Simulation summary

When zinc silicon nitride (space group No. 156) (biaxially strained by -1% in the (0001) plane) is calculated with PBEsol, the longitudinal speed of sound in a polycrystal is 8.146 km/s, the transverse speed of sound in a polycrystal is 4.442 km/s and the elastic Debye temperature is 678.8 K.
We ran PBEsol on zinc-blende copper(I) chloride (space group No. 216) and found that its bulk modulus is 63 GPa. In experiments on CuCl (F-43m), the bulk modulus is 39.3 GPa (sphalerite).
We ran BLYP on hcp Zn (space group P63/mmc) (at 5 GPa) and found that its volume is 15.4 Å³/atom. Measurements on Zn (P63/mmc) at ambient pressure find a volume of 15.21 Å³/atom (diffraction).
When ordered Mg0.5Zn0.5O (space group No. 187) (biaxially strained by -2% in the (0001) plane) is calculated with r2SCAN+D3(BJ), the hole mass (harmonic mean over directions) is 1.018 m_e.
We ran SCAN on zinc-blende CdS (space group F-43m) (at 6 GPa) and found that its theoretical smallest direct gap is 1.633 eV. Measurements on CdS (zincblende, F-43m) at ambient pressure find a band gap of 2.4 eV (300 K, direct).
We ran WC on SnAuPdSb (space group No. 156) and found that its volume is 21.8 Å³/atom.
When 3C-silicon carbide (space group No. 216) (biaxially strained by +1.5% in the (110) plane) is calculated with PBEsol, the Poisson's ratio (Hill average) is 0.152, the longitudinal speed of sound in a polycrystal is 11.88 km/s, the transverse speed of sound in a polycrystal is 7.610 km/s and the elastic Debye temperature is 1133 K. Experiment gives unstrained SiC (3C, F-43m) a Debye temperature of 1200 K (quoted as acoustic-phonon Debye temperature, approximate). Experiment gives unstrained SiC (cubic, F-43m) a longitudinal speed of sound of 11.2 km/s. Experiment gives unstrained SiC (phase not stated) a transverse speed of sound of 7220 m/s (ceramic, sintered plate, average of nine points, ultrasonic pulse-echo). Experiment gives unstrained SiC (β, F-43m) a Poisson's ratio of 0.21 (ceramic).
We ran MACE-MPA-0 (machine-learned potential) on ferroelectric sodium nitrite ((010) in-plane biaxial strain of +1%, no out-of-plane cell relaxation) and found that its energy relative to the unstrained cell is 0.435 meV/atom and its mean in-plane stress, positive in tension is 0.476 GPa.
When Al2InP2As (space group No. 156) is calculated with PET-MAD-S 1.6 (machine-learned potential), the elastic constant C44 is 32.88 GPa, the Poisson's ratio (Hill average) is 0.276, the Vickers hardness (empirical estimate) is 5.555 GPa, the longitudinal speed of sound in a polycrystal is 5.687 km/s, the transverse speed of sound in a polycrystal is 3.161 km/s and the elastic Debye temperature is 368.7 K.
We ran r²SCAN on vacancy-ordered double perovskite cesium hexachlorotitanate (biaxially strained by +0.8% in the (001) plane) and found that its density is 3.161 g/cm³, its mean distance to the nearest neighbour is 2.645 Å, its shortest distance from Cl to its first shell of neighbours is 2.353 Å, its longest distance from Cl to its first shell of neighbours is 2.358 Å and its strain normal to the (001) plane is -0.787 %. Measurements on unstrained Cs2TiCl6 (Fm-3m) find a density of 3.28 g/cm³ (298 K).
We ran PET-OMAD-S (machine-learned potential) on AlSb (space group F-43m) and found that its shear modulus (Hill average) is 29.35 GPa, its Young's modulus (Hill average) is 73.01 GPa, its elastic constant C11 is 74.40 GPa, its elastic constant C12 is 34.00 GPa, its elastic constant C44 is 37.71 GPa and its highest zone-centre vibration of the computed cell is 339.8 cm⁻¹. Experimentally, AlSb (F-43m) has a shear modulus of 31.9 GPa, a Young's modulus of 79.4 GPa (zincblende, isotropic polycrystal average), a C11 of 89.4 GPa (ZnS type, single crystal, adiabatic), a C12 of 44.27 GPa (single crystal, 300 K) and a C44 of 40.76 GPa (zinc blende, 300 K).
When GeSSe (space group No. 156) (-0.5% axial strain in the [0001] direction) is calculated with PBEsol+D3, the energy relative to the unstrained cell is 0.137 meV/atom and the uniaxial stress, positive in tension is -0.153 GPa.
When zinc-blende ZnS (uniaxial ε_[110] = +2%, ε⊥ = 0) is calculated with PBE+D4+U, the hole mass (harmonic mean over directions) is 0.406 m_e, the energy relative to the unstrained cell is 2.727 meV/atom and the uniaxial stress, positive in tension is 2.550 GPa. When unstrained ZnS (zincblende, F-43m) is measured, the hole mass is 0.59 m_e (300 K).
When Hf2CO (space group No. 166) is calculated with PBEsol, the elastic Debye temperature is 439.2 K.
We ran MACE-MPA-0 (machine-learned potential) on SnGaSrH (space group No. 156) (biaxially strained by +0.8% in the (0001) plane) and found that its volume is 22.1 Å³/atom. Experiment gives unstrained SnGaSrH (P3m1) a volume of 22.59 Å³/atom (diffraction).
When CuKTe (space group No. 129) is calculated with PBEsol (remark: doubtful), the mean electronic relative permittivity is 8.397 and the long-wavelength refractive index (mean over directions) is 2.898.